At the GW (G0W0 from r²SCAN) level, BaFeAsO₆ (space group P312) (at the lattice parameters of BaRuAsO₆) shows a calculated band gap of 2.3 eV.
At the HSE06 level, CaHfV2O8 (space group I-4m2) shows a calculated band gap of 4.1 eV.
At the rSCAN level, CaAl2S4 (space group I422) shows a calculated band gap of 4.0 eV. In experiments on CaAl2S4 (Fddd), the band gap is 4.63 eV (single crystal, 300 K, optical energy gap).
According to HSE06, Sn₂AsI (space group R3̄m) has a calculated band gap of 0.0 eV.
According to MN15, Pb₂SnS₃ (space group Immm) has a calculated band gap of 1.6 eV.
According to HSE06, ordered HgS₀.₇₅Se₀.₂₅ (space group Pmm2) has a calculated band gap of 0.2 eV.
According to r²SCANh, Ga₂NAs (space group P3m1) has a calculated band gap of 0.0 eV.
According to DD-RSH-CAM, BaAg₂O₂ (space group I4₁/amd) has a calculated band gap of 3.7 eV.
According to r²SCAN+D3(BJ)-ATM, K₂VI₃F (space group Immm) has a calculated band gap of 1.0 eV.
According to DD-RSH-CAM, AgAl₃As₂Te₂ (space group P4̄m2) (+0.8% biaxial strain parallel to (100)) has a calculated band gap of 1.7 eV.
According to HSE06, wurtzite H₄NF (at 12 gigapascals) has a calculated band gap of 8.2 eV.
At the HSE06 level, NbZr₂CN₂ (space group Imm2) (at the lattice parameters of HfZr₂CN₂) shows a calculated band gap of 0.0 eV.
According to HSE03, MgHg₂Zn₄O₇ (space group R3m) has a calculated band gap of 0.4 eV.
According to HSE06, MoNi₂Zn (space group P4/mmm) has a calculated band gap of 0.0 eV.
According to HSE06, TaNb₂Au₆ (space group R3̄m) has a calculated band gap of 0.0 eV.
According to PBEsol0, ordered Mg₀.₂₅Cd₀.₇₅S₀.₂₅Te₀.₇₅ (space group Amm2) has a calculated band gap of 2.0 eV.
At the HSE06 level, ordered Pd₅Mg₀.₅Zn₀.₅ (space group C2/m) shows a calculated band gap of 0.0 eV.
At the B3PW91 level, ordered Cs₀.₅K₀.₅AgO₂ (space group C2) (biaxially strained by -3% in the (001) plane, cell otherwise fixed) shows a calculated band gap of 3.1 eV.
At the HSE06 level, Cs₃Br₂I (space group P3̄m1) shows a calculated band gap of 4.9 eV.
At the PBEsol level, CuSnF₆ (space group P1̄) (uniaxially strained by -3% along [010]) shows a calculated band gap of 0.2 eV.
According to HSE06, antifluorite sodium selenide has a calculated band gap of 3.0 eV.
According to sX-LDA, Al2NP (space group Cm) (-3% uniaxial strain along [100]) has a calculated band gap of 0.5 eV.
According to mBEEF, Mg2AuIn (space group P4/mmm) has a calculated band gap of 0.0 eV.
According to DD-r²SCANH, Rb₂AgAlCl₆ (space group Fm3̄m) has a calculated band gap of 5.6 eV.